{"formula": "Ge₃H", "case": "2D form", "xc": "PBEsol", "VBM depth below vacuum [eV]": 4.45}
{"formula": "InGa3Se4", "sg": "Cm", "case": "sheet, 2 layers", "xc": "HSE06@PBE", "remark": "doubtful", "VBM depth below vacuum [eV]": 6.01}
{"formula": "B1 AlN(110) slab", "case": "17.2-Å-thick slab", "xc": "PBE+D4", "VBM depth below vacuum [eV]": 4.53, "observed": "AlN (P63mc): ionisation energy = 9.5 eV (air-exposed epitaxial film, unchanged after sputter and anneal, synchrotron ARUPS)"}
{"formula": "lonsdaleite (C)", "case": "(101̄1)-oriented surface, H-terminated 6.8 Å slab", "xc": "PBEsol+D3", "VBM depth below vacuum [eV]": 3.56}
{"formula": "GeSb₂Te₄", "sg": "R3m", "case": "2D form, 2-layer", "xc": "r2SCAN+rVV10", "remark": "doubtful", "VBM depth below vacuum [eV]": 5.22}
{"formula": "ZnSnO3", "sg": "C2/m", "case": "(001) surface, 17.6 Å film", "xc": "HSE06@PBE", "VBM depth below vacuum [eV]": 9.12}
{"formula": "BiSb(112̄0) slab", "sg": "R3m", "case": "8.8-Å-thick slab", "xc": "TPSS", "VBM depth below vacuum [eV]": 4.27}
{"formula": "InGaSSe", "sg": "R3m", "case": "sheet, 2 layers", "xc": "PBE+D3(BJ)", "remark": "doubtful", "VBM depth below vacuum [eV]": 5.87}
{"formula": "ordered PbSe₀.₆Te₀.₄(100) slab", "sg": "C2/m", "case": "19.1-Å-thick slab", "xc": "PBEsol", "VBM depth below vacuum [eV]": 4.72}
{"formula": "Os2P2NCl", "sg": "Pc", "case": "(010) surface, 5.6 Å film", "xc": "HSE06@PBE", "VBM depth below vacuum [eV]": 5.32}
{"formula": "GaLiS₂", "case": "thin (112̄0)-oriented layer, around 8 Å in thickness, indices relative to the ordered structure's axes, outermost S exchanged for Te", "xc": "PBE0@PBE", "VBM depth below vacuum [eV]": 6.79}
{"formula": "GaLiO₂(100) slab", "sg": "Pna2₁", "case": "8.1-Å-thick slab", "xc": "HSE06", "VBM depth below vacuum [eV]": 6.83}
{"formula": "Ge(001) slab", "sg": "P4₃2₁2", "case": "H-terminated 3.6 Å slab", "xc": "HSE06@PBE", "VBM depth below vacuum [eV]": 6.21}
{"formula": "Pt2SeSTe2", "case": "sheet", "xc": "PBE", "remark": "doubtful", "VBM depth below vacuum [eV]": 5.90}
{"formula": "monoclinic HfO₂(010) slab", "case": "5.2-Å-thick slab", "xc": "PBE", "VBM depth below vacuum [eV]": 3.91}
{"formula": "α-quartz O₂Si(0001) slab", "sg": "P3₂21", "case": "5.5-Å-thick slab", "xc": "LAK", "VBM depth below vacuum [eV]": 8.62, "observed": "O2Si (amorphous): ionisation energy = 9.4 eV"}
{"formula": "ordered In₀.₇₅Ga₀.₂₅N(010) slab", "sg": "Cm", "case": "6.9-Å-thick slab", "xc": "HSEsol", "VBM depth below vacuum [eV]": 6.12}
{"formula": "Al₂In₃P₄Sb(010) slab", "sg": "Cm", "case": "4.1-Å-thick slab", "xc": "PBEsol", "VBM depth below vacuum [eV]": 5.52}
{"formula": "O₂SZn₃(100) slab", "sg": "Imm2", "case": "6.9-Å-thick slab", "xc": "HSE06@PBE", "VBM depth below vacuum [eV]": 7.31}
{"formula": "SSeSi", "case": "2D form", "xc": "r2SCAN", "VBM depth below vacuum [eV]": 6.47}
{"formula": "ordered Cd₀.₂Hg₀.₈S(112̄0) slab", "sg": "R3m", "case": "8.3-Å-thick slab", "xc": "PBEsol", "VBM depth below vacuum [eV]": 5.61}
{"formula": "ordered AlAs₀.₅Sb₀.₅(112̄0) slab", "sg": "P3m1", "case": "8.4-Å-thick slab", "xc": "PBE+D3", "VBM depth below vacuum [eV]": 5.17}
{"formula": "WS2", "sg": "P63/mmc", "case": "sheet, 2 layers", "xc": "PBE+D3(BJ)", "VBM depth below vacuum [eV]": 5.28, "observed": "WS2 (R3m): ionisation energy = 5.74 eV (film, 1 layer)"}
{"formula": "BaTe", "case": "(110) film, about 10 Å thick, with Pb for the outermost Ba", "xc": "WC", "VBM depth below vacuum [eV]": 5.34}